First-principles data

crystal  space group  case  measured  method  result
rhombohedral BiFe2CaO6  R3  Fe-site Mn (MnFe) (site 2 of 2), 1 in 8  -  r²SCAN  density of states within about 0.4 eV of the Fermi level 0.140 states/eV per atom; spin polarisation near the Fermi level 44.19 %; net spin moment of the cell 35 μB; largest spin moment on one atom 3.753 μB
rhombohedral AlCdSbSe  R3m  -  -  GGA-PBEsol  lowest optical phonon at the zone centre (negative if imaginary) 41.32 cm⁻¹
layered hexagonal MoMgN2  -  Mo-site W (WMo), 1 in 8  -  PET-OMat-S (machine-learned potential)  substitution energy -0.05 eV
6H-PbI2  -  -  PbI2 (P-3m1): band gap 2.55 eV (a direct gap, at about 4 K, from the exciton series)  PBE0@PBE  theoretical band gap 3.63 eV